When SrRuZnH6 (space group R3m) is calculated with WC, the volume is 10.5 Å³/atom. We ran AM05 on Zr₅In₃ (space group Cmmm, #65) (at the lattice parameters of Ti₅In₃) and found that its density of states within about 0.2 eV of the Fermi level is 0.747 states/eV per atom. When ordered Cd₀.₁₂₅Zn₀.₈₇₅Se₀.₂₅Te₀.₇₅ (space group Pmm2, #25) (+1.6% biaxial strain parallel to (010)) is calculated with LDA, the theoretical band gap is 0.57 eV. We ran GFN1-xTB (tight binding) on GaAl₂P₃ (space group Imm2, #44) and found that its volume is 21.8 Å³/atom. When CsRb3Sr2Ca2As4 (space group Fmm2) (at 1 GPa) is calculated with r²SCAN, the lattice constant a is 10.46 Å, the lattice constant b is 10.46 Å, the lattice constant c is 15.90 Å, the density is 3.604 g/cm³, the mean distance to the nearest neighbour is 3.157 Å and the shortest distance from Rb to its first shell of neighbours is 3.431 Å. We ran GGA-PBEsol on Au₃Ag (space group I4/mmm, #139) and found that its density of states within about 0.2 eV of the Fermi level is 0.273 states/eV per atom, its mean Fermi velocity is 12.22 10⁵ m/s, its Drude plasma energy (mean over directions) is 8.236 eV, its Drude plasma energy (in the basal plane) is 8.140 eV, its Drude plasma energy (along c) is 8.425 eV and its resistivity times mean free path, ρλ (mean over directions) is 9.208 10⁻¹⁶ Ω m². When NiAs-type VP (NiAs-type input structure) is calculated with LDA, the density of states within about 0.2 eV of the Fermi level is 0.656 states/eV per atom. We ran HSE06 on NaBTiO₄ (space group I4̄, #82) and found that its theoretical band gap is 5.96 eV. We ran mTASK on SbAs2P9 (space group P1) and found that its density of states within about 0.4 eV of the Fermi level is 0.131 states/eV per atom. We ran PET-OMat-S+D3(BJ) (machine-learned potential) on ordered In₀.₆Ga₀.₄P₀.₆Sb₀.₄ (space group R3m, #160) (+2% strain applied along the [11̄00] axis) (remark: without LO-TO splitting) and found that its highest zone-center phonon is 346 cm-1. When In₄GaAlN₆ (space group P3m1, #156) is calculated with r²SCAN, the lattice constant a is 3.406 Å, the lattice constant c is 16.72 Å, the density is 6.327 g/cm³ and the mean distance to the nearest neighbour is 2.032 Å. When zincblende BeSe (-1.2% biaxial strain parallel to (111)) is calculated with HSE06, the theoretical smallest direct gap is 5.530 eV, the energy relative to the unstrained cell is 3.206 meV/atom and the mean in-plane stress, positive in tension is -2.480 GPa. In the lab, unstrained BeSe (zincblende, F-43m) shows a smallest direct gap of 5.5 eV (direct gap at zone centre). When A15 V3Pt (space group Pm-3n) (+1.6% biaxial strain in the (001) plane) is calculated with HSE06, the density of states within about 0.2 eV of the Fermi level is 0.928 states/eV per atom, the energy relative to the unstrained cell is 10.89 meV/atom and the mean in-plane stress, positive in tension is 8.014 GPa. We ran B1WC on PdTl2F6 (space group Fm-3m) and found that its volume is 17.3 Å³/atom. We ran HISS on Co₂TaAl₃ (space group Cmmm, #65) and found that its density of states within about 0.2 eV of the Fermi level is 0.415 states/eV per atom. When La₃AlC (space group Pm3̄m, #221) is calculated with GGA-PBEsol, the volume is 27.1 Å³/atom. We ran PBEsol0 on B₂Ga₂Al₃P₇ (space group R3m, #160) (at the lattice parameters of B₂Ga₂Al₃As₇) and found that its theoretical smallest direct gap is 2.196 eV. When ordered Mg₀.₂₅Hg₀.₇₅Te (space group R3m, #160) is calculated with r²SCAN (remark: without LO-TO splitting), the highest zone-center phonon is 251 cm-1. When BeMgCd₂Te₄ (space group Cm, #8) is calculated with GGA-PBEsol, the formation energy is -0.44 eV/atom. When PdTeSe (space group P3m1, #156) is calculated with GGA-PBEsol, the resistivity at 300 K is 19.8 μΩ cm. We ran r²SCAN on L12 Ni3Ge (space group Pm-3m) (-4.5% biaxial strain in the (111) plane, other dimensions held) and found that its mean distance to the nearest neighbour is 2.386 Å, its shortest distance from Ni to its first shell of neighbours is 2.386 Å and its longest distance from Ni to its first shell of neighbours is 2.461 Å. We ran RPA@r²SCAN on AgRhS₂ (space group R3m, #160) and found that its energy relative to the R-3m structure is 25.89 meV/atom. We ran r²SCAN on B₂PAs (space group P4̄m2, #115) (-2.4% strain applied along the [100] axis) and found that its volume is 12.4 Å³/atom. When HfPdSi (space group Pnma, #62) is calculated with GGA-PBEsol, the formation energy is -1.03 eV/atom. We ran MACE-MPA-0 (machine-learned potential) on Cu₂Si (space group P6̄2m, #189) and found that its bulk modulus is 123 GPa. When B₄AsP₃ (space group P4̄3m, #215) is calculated with MGGAC, the hole mass (harmonic mean over directions) is 0.276 m_e. When NaNiO₂ (space group P2₁/c, #14) is calculated with HSE06, the volume is 9.8 Å³/atom. When NaNiO2 (C2/m) is measured, the volume is 9.98 Å³/atom (diffraction). When Ti₂W (space group I4/mmm, #139) (-1.5% biaxial strain parallel to (001)) is calculated with PBEsol+DMFT, the largest lasting moment of a d shell in the paramagnet is 0.194 μB, the largest instantaneous moment of a d shell is 1.630 μB and the mass enhancement of the quasiparticles is 1.152. When ordered Mg₀.₂Hg₀.₂Zn₀.₆S₀.₆Te₀.₄ (space group Cm, #8) is calculated with r²SCANh, the theoretical smallest direct gap is 1.627 eV. We ran GGA-PBEsol on PdF₄ (space group Fdd2, #43) (+0.8% biaxial strain parallel to (001)) (remark: without LO-TO splitting) and found that its highest zone-center phonon is 659 cm-1. When CdZnTe2 (space group Pmm2) (+2% biaxial strain in the (001) plane, other dimensions held) is calculated with PET-OMat-S (machine-learned potential), the lowest optical phonon at the zone centre (negative if imaginary) is 29.67 cm⁻¹. We ran PET-OMAD-S (machine-learned potential) on PbSnSe₂ (space group P4/mmm, #123) (-0.8% biaxial strain parallel to (001)) (remark: without LO-TO splitting) and found that its highest zone-center phonon is 92 cm-1.